C6H4N4S3 (P21/c): theory against experiment

Volume
- experiment: 13.61 Å³/atom (150 K, diffraction)
- calculated, r2SCAN+rVV10: 13.04 Å³/atom